{"compound": "MoTi3N2", "space_group": "No. 44", "method": "PET-OMAD-S (machine-learned potential)", "VRH shear modulus G [GPa]": 96.67, "Young's modulus E in the Hill approximation [GPa]": 248.4, "polycrystalline Poisson's ratio ν (Hill average)": 0.285, "polycrystalline longitudinal elastic wave velocity vl [km s⁻¹]": 7.239, "polycrystalline shear wave velocity [km s⁻¹]": 3.971, "θD from elastic constants [K]": 574.4}
{"compound": "Si2N2O", "space_group": "No. 36", "method": "PET-OMat-S (machine-learned potential)", "V/N [A^3/atom]": 12.2, "measured": "volume 11.81 Å³/atom (diffraction)"}
{"compound": "TiSiC2", "space_group": "R3m", "system": "neutral Ti vacancy, 28-atom cell", "method": "RPBE", "cell spin magnetic moment [μ_B]": 2, "highest spin magnetic moment among all atomic sites [μ_B]": 0.358}
{"compound": "Ti2CoCu", "space_group": "P21/m", "system": "(010) surface, 6.0 Å film", "method": "LDA", "⟨dNN⟩ [Å]": 2.282, "height difference between the highest and lowest nuclei in the film [Å]": 5.219, "shortest nearest-neighbor distance [Å]": 2.223}
{"compound": "MnS", "space_group": "R-3m", "method": "r2SCAN+rVV10", "calculated largest energy gap near the Fermi level [eV]": 1.431, "calculated energy of the lowest unoccupied state relative to the highest occupied state [eV]": 1.431}
{"compound": "Al3Ni", "space_group": "No. 166", "system": "(11-20) surface plane, film 7.1 angstroms in thickness", "method": "PET-OMat-S (machine-learned potential)", "surface energy [J m⁻²]": 1.22}
{"compound": "ordered PtGe0.5Si0.5", "space_group": "No. 51", "system": "(100) surface plane, film 4.9 angstroms in thickness", "method": "vdW-DF-C09", "calculated band gap [eV]": 0.00}
{"compound": "Sn3ZrSe8", "space_group": "No. 164", "method": "LAK", "remark": "doubtful: it includes the strain energy of another functional's geometry", "enthalpy of formation [eV atom⁻¹]": -0.57}
{"compound": "TaAlCSi", "space_group": "No. 160", "system": "(11-20) surface plane, film 9.1 angstroms in thickness", "method": "AM05", "calculated band gap [eV]": 0.00}
{"compound": "MgCdZn2O4", "space_group": "P3m1", "system": "neutral Zn-on-Cd antisite, 32-atom cell, from the pure elements", "method": "PBEsol", "ΔEf [eV]": -1.14}
{"compound": "TiHfMg2O6", "space_group": "No. 99", "method": "PBEsol", "enthalpy of formation [eV atom⁻¹]": -2.88}
{"compound": "ordered Ge0.5Si0.5O2", "space_group": "No. 31", "system": "(100) surface plane, film 5.6 angstroms in thickness", "method": "PBE0@PBE", "VBM depth below vacuum [eV]": 9.80}
{"compound": "Mo2SSe2Te", "space_group": "No. 156", "system": "vanadium incorporated on the Mo sublattice (next to 3 S and 3 Se), V doping level: 25%", "method": "r2SCAN", "remark": "doubtful: the moment doesn't fit the electron count, so bands are partly filled on this k-mesh", "cell spin magnetic moment [μ_B]": 0.887, "highest spin magnetic moment among all atomic sites [μ_B]": 1.020}
{"compound": "PbCdSSe", "space_group": "No. 160", "system": "Zn(Cd) center, 1 of 7 replaced", "method": "PBEsol", "substitution energy [eV]": 0.25}
{"compound": "BaSb2O6", "space_group": "No. 162", "system": "(11-20) surface plane, film 8.1 angstroms in thickness", "method": "MACE-MPA-0 (machine-learned potential)", "surface energy [J m⁻²]": 0.98}
{"compound": "AlCo2Si2", "space_group": "No. 164", "method": "PBE", "a-axis length [Å]": 3.940, "cell parameter along the c axis [Å]": 4.636, "mass per unit volume [g cm⁻³]": 5.357, "⟨dNN⟩ [Å]": 2.296, "shortest nearest-neighbor distance [Å]": 2.271}